PET-OMat-S (machine-learned potential) gives L12 PdCu3 (+1.5% uniaxial strain along [110]) an atomic volume of 12.8 Å^3/atom. Experimentally, unstrained PdCu3 (Pm-3m) has a volume of 12.56 Å³/atom (diffraction).

rev-vdW-DF2 predicts that Re2 S3 Se3 Ta1 (space group Cm) has a mean density of states in a window of roughly ±0.2 eV centred on EF of 0.420 states/eV per atom.

evGW@r²SCAN gives F1 H1 Mn1 O1 (space group Cmc21) a calculated bandgap of 6.05 eV.

DFT (r2SCAN) gives Cr1 Mo2 N5 W2 (space group P3m1) (-1.5% uniaxial strain along [0001]) a mean density of states in a window of roughly ±0.2 eV centred on EF of 0.641 states/eV per atom, a total energy per atom referenced to zero strain of 4.555 meV/atom and a uniaxial stress (tension positive) of -9.524 GPa.

HSE06+D3 predicts that C4 O2 S4 (space group P21/c) has a calculated bandgap of 3.55 eV.

TASK gives Se8 V1 W3 (space group Pmm2) (-1% biaxial strain in the (010) plane) a mean density of states in a window of roughly ±0.4 eV centred on EF of 0.253 states/eV per atom.

DFT (LDA) predicts that Ge5 Ni1 Ru4 (space group C2/m) has a mean density of states in a window of roughly ±0.2 eV centred on EF of 0.638 states/eV per atom.

MACE-MPA-0 (machine-learned potential) predicts that manganese hexafluorotitanate (MnTiF6) (space group Fm-3m) has an atomic volume of 16.3 Å^3/atom.

DFT (PBEsol) gives boron nitride (BN) (space group F-43m) (+1.2% shear strain between [110] and [001]) a calculated bandgap of 4.24 eV. When unstrained BN (zinc blende, F-43m) is measured, the band gap is 6.1 eV (indirect).

DFT (LDA) gives PdNiAu6 (space group I4/mmm) (+2% biaxial strain in the (001) plane) a mean density of states in a window of roughly ±0.2 eV centred on EF of 0.451 states/eV per atom.

AM05 gives In1 O3 Sc1 (space group R-3) an atomic volume of 13.0 Å^3/atom.

DFT (r2SCAN) predicts that Al1 As5 Ga6 N2 (space group Cm) (-3.6% uniaxial strain along [010]) has an atomic volume of 18.5 Å^3/atom.